DFT results

compound, space group, case, method, result, expt.
Li3AlP2, "Ibam, orthorhombic", -, DD-RSH-CAM, "calculated bandgap difference (lowest direct − fundamental, DD-RSH-CAM) 0.03 eV", -
KHgSb, "P63/mmc, hexagonal", -, HSEsol, net spin moment 0.00 μB/atom, -
WRe3O8, P2, -, DFT (r2SCAN), net spin moment 0.06 μB/atom, -
CrSbO4 (chromium antimonate), "I41md, tetragonal", start: HSE06, G0W0 from HSE06, "HSE06+G0W0 band gap 3.33 eV; smallest direct QP gap between same-spin bands from one-shot GW on HSE06 3.95 eV; energy separation between spin-up and spin-down conduction band minima from one-shot GW on HSE06 0.00 eV; VBM spin splitting (G0W0, HSE06 starting point) 0.00 eV", -
InI (indium(I) iodide), "Cmcm, orthorhombic", -, G0W0 from r2SCAN (with r2SCAN's spin-orbit coupling added), "calculated direct bandgap Eg,dir (G0W0 with SOC) 2.00 eV; lowest direct bandgap relative to the fundamental bandgap (one-shot GW with spin-orbit interaction) 0.13 eV", -
Heusler Rh2TiSn, -, -, DFT (r2SCAN), average volume per atom 15.7 Å³ per atom, -
BaCa2MgSi2O8, P-3, -, DFT (r2SCAN), average volume per atom 12.4 Å³ per atom, volume 12.38 Å³/atom (diffraction)
Cu2ZnSiTe4, "Pc, monoclinic", -, DFT (r2SCAN), enthalpy of formation -0.23 eV per atom, -
CuAu-ordered copper aluminum sulfide, -, -, HSE06 with spin-orbit coupling, calculated Eg 2.75 eV, CuAlS2 (I-42d): band gap 3.5 eV (optical absorption and thermoreflectance)
AlOI, Pca21, -, r2SCAN+rVV10, mass per unit volume 4.17 g cm⁻³; energy relative to competing phases 80 meV/atom; energy of cohesion 4.80 eV per atom, -
TiVO3, "R-3, rhombohedral", -, hybrid DFT (HSE06), calculated Eg 1.38 eV, -
U5P2S3, "R-3m, rhombohedral", -, DFT (r2SCAN), enthalpy of formation -1.60 eV per atom, -
Sc3V2F15, "P2/m, monoclinic", -, r2SCAN+U, mass per unit volume 2.67 g cm⁻³; energy relative to competing phases 14 meV/atom, -
Eu2SiN3H, Immm, -, DFT (r2SCAN), modulus of rigidity 103 GPa; modulus of elasticity 252 GPa, -
Sc6AlSnB2, Fm-3m, -, DFT (PBE), modulus of rigidity 64 GPa; modulus of elasticity 153 GPa, -
CoTiF6, "R-3, rhombohedral", -, r2SCAN+U, enthalpy of formation -3.17 eV per atom, -
Be2AlCN, "Pnma, orthorhombic", -, DFT (r2SCAN), average volume per atom 8.4 Å³ per atom, -
NaBiPoI2, "R3m, rhombohedral", -, optB86b-vdW, enthalpy of formation -0.68 eV per atom, -
MgZnTiO4, "P4322, tetragonal", -, DFT (r2SCAN), average volume per atom 10.6 Å³ per atom, -
NiPtSe2, P42/m, -, DFT (r2SCAN), average volume per atom 18.4 Å³ per atom, -
K2BaI4, "I-42d, tetragonal", -, hybrid DFT (HSE06), "calculated smallest direct band-gap energy Eg,dir 4.95 eV", -
TiNbI5, "P-1, triclinic", -, r2SCAN+D4, mass per unit volume 5.53 g cm⁻³, -
TiNbGa, P63/mmc, -, DFT (r2SCAN), average volume per atom 16.3 Å³ per atom, -
NbFe3B2, "P6/mmm, hexagonal", -, DFT (PBE), average volume per atom 10.1 Å³ per atom, -
Li3AgF6, "R-3, rhombohedral", -, DFT (r2SCAN), mass per unit volume 3.67 g cm⁻³; energy relative to competing phases 63 meV/atom; energy of cohesion 3.63 eV per atom, -
LiMgAlH6, "P42nm, tetragonal", -, DFT (r2SCAN), average volume per atom 8.9 Å³ per atom, -
TiCuBe, "Imma, orthorhombic", -, DFT (r2SCAN), mass per unit volume 5.46 g cm⁻³; energy relative to competing phases 20 meV/atom; energy of cohesion 4.32 eV per atom; DOS at the Fermi level 0.52 per eV per atom, -
Eu5SiO4Cl6, "C2/c, monoclinic", -, DFT (r2SCAN), mass per unit volume 5.27 g cm⁻³; energy relative to competing phases -8 meV/atom; energy of cohesion 5.15 eV per atom, -
PbI2 (lead(II) iodide), "Pbcn, orthorhombic", -, DFT (PBE), enthalpy of formation -0.64 eV per atom, PbI2 (P-3m1): formation enthalpy -175.48 kJ/mol (298 K)
HfCo4Si2, P42/mnm, -, DFT (r2SCAN), mass per unit volume 8.97 g cm⁻³; energy relative to competing phases 79 meV/atom; energy of cohesion 5.40 eV per atom; DOS at the Fermi level 0.70 per eV per atom, -
Lu6FeSb2, P-62m, -, DFT (PBE), mass per unit volume 9.91 g cm⁻³; energy relative to competing phases -39 meV/atom; energy of cohesion 4.46 eV per atom; DOS at the Fermi level 0.75 per eV per atom, -
LaYIr4, "F-43m, cubic", -, DFT (r2SCAN), net spin moment 0.00 μB/atom, -